Mn<sub>3</sub>Ta<sub>2</sub>O<sub>8</sub> (space group I4<sub>1</sub>/a, no. 88) by r2SCAN+U → volume 12 A^3/atom [experiment: volume 11.81 Å³/atom (100 K, diffraction)]
CaY3Te3I2 (space group R3m) by r2SCAN+rVV10 → total magnetic moment per atom 0.0 Bohr magnetons per atom
NiBeSi (space group Pnma, no. 62), (001) surface plane, without spin polarization by PBEsol → E<sub>surf</sub> 1.7 J/m²
Zn3BeS4 (space group P-43m), temperature: 300 by r²SCAN → r2SCAN BTE lattice thermal conductivity along c at 300 K 18.03 W m⁻¹ K⁻¹, relative increase in r²SCAN κ<sub>lat</sub> at T = 300 K on removing phonon-isotope scattering 7.6 %
BiHfVO<sub>6</sub> (space group P2<sub>1</sub>2<sub>1</sub>2, no. 18) by r²SCAN → calculated smallest valence-to-conduction band separation at the same k-point 3.03 eV
BaInNb<sub>2</sub>O<sub>6</sub> (space group Fm-3m, no. 225), wavelength: 633, thickness: 10 by r2SCAN, for the best-conducting or the mean polarisation → lowest plasmon energy ħω_p (highest-conductivity or averaged polarization) 1.47 eV
MgHf<sub>3</sub>B<sub>8</sub> (space group Pmmm, no. 47), (102) surface plane by r²SCAN → E<sub>surf</sub> 2.9 J/m²
TiF<sub>4</sub> (titanium tetrafluoride) (space group I4/mmm, no. 139), (101) surface plane by r2SCAN+rVV10 → E<sub>surf</sub> 0.3 J/m²
CdBe<sub>5</sub>Se<sub>6</sub> (space group P31m, no. 157), carriers: holes by a thermal average over PBEsol's bands (fitted to HSE06's, with spin-orbit coupling) → HSE06 hole conductivity mass m*<sub>cond</sub> 0.560 m_0
LiGdTi<sub>2</sub>O<sub>6</sub> (space group Cmc2<sub>1</sub>, no. 36) by r²SCAN → volume 11 A^3/atom
LiBaH3 (space group Pm-3m), temperature: 300 by Boltzmann equation in PET-MAD, on a structure that the potential relaxed and DFT didn't → MLIP-BTE fraction of phonon thermal conductivity arising from intermode tunneling at 300 K 3.00 %, proportion of heat-carrying phonon scattering due to 4-phonon interactions at 300 K (Peierls-Boltzmann equation, machine-learning force field) 25.0 %, phonon mean free path at 50% cumulative lattice thermal conductivity at 300 K (BTE, machine-learning potential) 111.3 nm, lattice thermal conductivity along the a axis at 300 K from the Boltzmann transport equation with a machine learning interatomic potential 6.81 W m⁻¹ K⁻¹, MLIP-based phonon thermal conductivity in the b direction at 300 K from Boltzmann transport theory 6.81 W m⁻¹ K⁻¹, lattice thermal conductivity along the c axis at 300 K (BTE, MLIP) 6.81 W m⁻¹ K⁻¹
TlSr<sub>2</sub>LaO<sub>4</sub> (space group P4/mmm, no. 123) by r²SCAN → total magnetic moment per atom 0.0 Bohr magnetons per atom
Ir<sub>2</sub>Be<sub>3</sub> (space group I4/mmm, no. 139) by PBEsol → calculated density 13.40 g/cm^3, formation energy ΔE<sub>cp</sub> relative to the most competing phases 12 meV atom⁻¹, D(E<sub>F</sub>) 0.33 per eV per atom
Ca<sub>3</sub>MgTe<sub>4</sub> (space group Pm-3m, no. 221) by r2SCAN+rVV10 → total magnetic moment per atom 0.0 Bohr magnetons per atom
Hg<sub>2</sub>As<sub>3</sub>P (space group P2<sub>1</sub>, no. 4) by derived from AMSET without the carriers' screening of phonons (r2SCAN's bands fitted to HSE06's, with spin-orbit coupling), and from the phonons' Boltzmann equation (r2SCAN) → ZT_max (p-type, T = 600 K, κ<sub>ph</sub> scaled from 300 K) 1.78
KHg<sub>2</sub>NbMo<sub>2</sub>Te<sub>3</sub>Se<sub>3</sub> (space group Cm, no. 8) by r2SCAN+rVV10 → heat of formation -0.6 eV per atom
BiInO<sub>3</sub> (bismuth indate) (space group R3c, no. 161), (0001) surface plane by r2SCAN+rVV10 (remark: may be polar) → E<sub>surf</sub> 1.3 J/m²
Li<sub>8</sub>Cu<sub>16</sub>GaSi<sub>7</sub> (space group Fm-3m, no. 225) by r²SCAN → plasma energy (minimum over polarisation directions) 6.95 eV, principal plasma energy ratio ħω_p,mid/ħω_p,max 1, solar-weighted absorptance of a planar surface 28 %, visible light transmittance of a film 10 nm thick 72 %, quasi-static Q<sub>LSPR</sub> (−ε<sub>1</sub>/ε<sub>2</sub>) at 633 nm 2.81, R(633 nm) 78 %
LiPd<sub>2</sub> (space group R-3m, no. 166), (0001) surface plane by r2SCAN+rVV10 → work function φ 5.4 eV
Hf<sub>6</sub>Al<sub>2</sub>O (space group Fm-3m, no. 225) by r²SCAN → volume 18 A^3/atom
GdAlNb2O6 (space group Ima2) by r²SCAN → calculated density 6.57 g/cm^3, formation energy ΔE<sub>cp</sub> relative to the most competing phases 65 meV atom⁻¹, cohesive energy E<sub>c</sub> 6.81 eV per atom
Cs3CuO3 (space group P21/c) by r2SCAN+U → calculated density 5.35 g/cm^3, formation energy ΔE<sub>cp</sub> relative to the most competing phases 58 meV atom⁻¹
KC6 (space group P6/mmm), spin-orbit: if heavy by isotropic Eliashberg theory in r2SCAN → isotropic Migdal–Eliashberg critical temperature 6.7 K [experiment: KC6 (phase not stated): superconducting temperature 1.5 K (metastable phase from high-pressure synthesis, ac magnetic susceptibility)]
Sr<sub>3</sub>WO<sub>6</sub> (tristrontium tungstate) (space group P4<sub>3</sub>, no. 78), temperature: 300 by PBEsol → four-phonon scattering fraction for heat-carrying phonons at 300 K (BTE, PBEsol) 8.2 %, phonon mean free path at 50% cumulative lattice thermal conductivity at 300 K (BTE, PBEsol) 28.6 nm
K<sub>3</sub>Ga<sub>2</sub>N<sub>3</sub> (space group Cmcm, no. 63) by r²SCAN → total magnetic moment per atom 0.0 Bohr magnetons per atom
Ca<sub>3</sub>WO<sub>6</sub> (tricalcium tungstate) (space group R-3, no. 148) by r2SCAN+U → total magnetic moment per atom 0.0 Bohr magnetons per atom
AgNbO3 (space group Pmc21) by r²SCAN → volume 12 A^3/atom [experiment: AgNbO3 (Pbcm): volume 12.15 Å³/atom (292 K, diffraction)]
NiV<sub>2</sub>O<sub>6</sub> (nickel metavanadate) (space group P2<sub>1</sub>/c, no. 14) by r2SCANh → calculated smallest valence-to-conduction band separation at the same k-point 2.72 eV, calculated density 4.70 g/cm^3, formation energy ΔE<sub>cp</sub> relative to the most competing phases 36 meV atom⁻¹
Bi4MgS7 (space group P-3m1) by r2SCAN+rVV10 → modulus of rigidity 22 GPa, Young's modulus E 56 GPa
CaFe<sub>2</sub>As<sub>2</sub> (Ca122) (space group P-3m1, no. 164), double counting: fixed, bands: r2scan, kelvin: 600 by r2SCAN+DMFT at 600 K with a fixed double counting, paramagnetic, with an assumed rate for phonons → DMFT resistivity at 600 K 369 micro-ohm cm, thermoelectric power calculated within DMFT at 600 K -16 μV/K
Ta<sub>4</sub>CN (space group P-3m1, no. 164) by r²SCAN → calculated density 15.28 g/cm^3, formation energy ΔE<sub>cp</sub> relative to the most competing phases 58 meV atom⁻¹, cohesive energy E<sub>c</sub> 8.19 eV per atom, D(E<sub>F</sub>) 0.38 per eV per atom
Ag<sub>2</sub>MgSnTe<sub>4</sub> (space group I-4, no. 82), temperature: 300 by Boltzmann equation in PET-MAD, on a structure that the potential relaxed and DFT didn't → MLIP-BTE fraction of phonon thermal conductivity arising from intermode tunneling at 300 K 5.49 %, proportion of heat-carrying phonon scattering due to 4-phonon interactions at 300 K (Peierls-Boltzmann equation, machine-learning force field) 24.8 %, phonon mean free path at 50% cumulative lattice thermal conductivity at 300 K (BTE, machine-learning potential) 66.3 nm, lattice thermal conductivity along the a axis at 300 K from the Boltzmann transport equation with a machine learning interatomic potential 1.31 W m⁻¹ K⁻¹, MLIP-based phonon thermal conductivity in the b direction at 300 K from Boltzmann transport theory 1.31 W m⁻¹ K⁻¹, lattice thermal conductivity along the c axis at 300 K (BTE, MLIP) 1.23 W m⁻¹ K⁻¹